Computed values

orthorhombic tridymite (O2Si) [#20], +1.12% shear, axes [001] and [010]
functional: DFT (PBEsol)
computed electronic band gap: 5.4 eV
measured: unstrained O2Si (amorphous, fused silica): band gap 9.0 eV (298 K)

GeN4Si2 [#6], +3% axial strain along [100] at fixed cross-section
functional: HSE06@PBE
computed electronic band gap: 4.9 eV

C5NbTa2W2 [#166], +3% (0001) biaxial strain, out-of-plane dimension fixed
functional: DFT (PBEsol)
computed electronic band gap: 0.0 eV

BaCaO6Zr2 [#44], +1.5% shear, axes [001] and [010]
functional: DFT (PBEsol)
computed electronic band gap: 3.7 eV

CrN3Ti2 [#71], biaxial ε∥ = +1.6%, (001) plane
functional: optB86b-vdW
computed electronic band gap: 0.0 eV

CuS2Sb [#62]
functional: LDA (VWN)
computed electronic band gap: 0.7 eV
measured: band gap 1.5 eV

ordered Sn0.5Ge0.5O2 [#65], biaxial ε∥ = +1%, (001) plane
functional: GW (G0W0@PBE)
computed electronic band gap: 2.5 eV

LiSbO3 [R-3]
functional: HSE06@PBE
computed electronic band gap: 4.5 eV

BiGaO2Te [#107]
functional: hybrid DFT (HSE06)
computed electronic band gap: 0.0 eV

HfTiIr2Si4 [Pm], at 6 GPa
functional: RPBE
computed electronic band gap: 0.0 eV

demicheleite-(Cl) (BiSCl) [Pnma], -4.5% uniaxial strain along [010], other dimensions held
functional: HSE06@PBE
computed electronic band gap: 2.5 eV
measured: unstrained BiSCl (Pnma): band gap 1.89 eV (experimental value quoted from Springer Materials)

NaBrF6 [R-3]
functional: DFT (PBE)
computed electronic band gap: 3.6 eV

AlGa2P3 [#156]
functional: PBE0@PBE
computed electronic band gap: 2.9 eV

GeSe6Sn2 [#12]
functional: PBE+D3(BJ)
computed electronic band gap: 0.0 eV

TaPb2CGe2 [P3m1], at 1.5 GPa
functional: SCAN
computed electronic band gap: 0.0 eV

Cl3K6N [#225]
functional: r²SCANh
computed electronic band gap: 0.5 eV

As2SnTe4 [#119]
functional: DFT (r2SCAN)
computed electronic band gap: 0.0 eV

Ca2O6SbTa [#87]
functional: HSEsol
computed electronic band gap: 2.6 eV

zinc-blende AsGa [#216], -1% axial strain in the [111] direction
functional: DFT (PBEsol)
computed electronic band gap: 0.4 eV
measured: unstrained AsGa (F-43m): band gap 1.43 eV (bulk)

N3NbTi2 [#12], biaxial ε∥ = -2%, (001) plane
functional: DFT (PBEsol)
computed electronic band gap: 0.0 eV

CCo3Li [#221], ISPIN = 1
functional: DFT (LDA)
computed electronic band gap: 0.0 eV

AlN4Sc2Y [#8], biaxial ε∥ = -1%, (001) plane
functional: GLLB-SC
computed electronic band gap: 2.0 eV

AlN3ScY [#156]
functional: GW (G0W0@PBE)
computed electronic band gap: 1.0 eV

PbBi [P4/mmm]
functional: PBE+D3
computed electronic band gap: 0.0 eV

Pb4S2SeTe [#25]
functional: DFT (LDA)
computed electronic band gap: 0.2 eV

zinc-blende AlAs [F-43m], +1% biaxial strain in the (001) plane
functional: HSE06@PBE
computed electronic band gap: 2.0 eV
measured: unstrained AlAs (F-43m): band gap 2.17 eV (298 K)

anti-rutile NTi2, -3% axial strain in the [100] direction
functional: r²SCAN+rVV10
computed electronic band gap: 0.0 eV

AlNbO4 [#115]
functional: hybrid DFT (HSE06)
computed electronic band gap: 3.6 eV

CoFe3Ni8 [#10]
functional: rVV10
computed electronic band gap: 0.0 eV

layered α-AlLiO2, biaxial ε∥ = -0.75%, (0001) plane
functional: GW (G0W0@PBE)
computed electronic band gap: 9.5 eV

As2Sn2Sr [#166]
functional: HSE06+D3(BJ)
remark: doubtful: the step to a band edge, which was taken from another method's bands, may not hold here
computed electronic band gap: 0.0 eV

Lu2O7Si2 [#227], using the Lu2Ti2O7 cell parameters
functional: DFT (PBEsol)
computed electronic band gap: 3.5 eV
measured: unstrained Lu2O7Si2 (C2/m): optical gap 7.15 eV (10 K, exciton peak in synchrotron VUV luminescence excitation)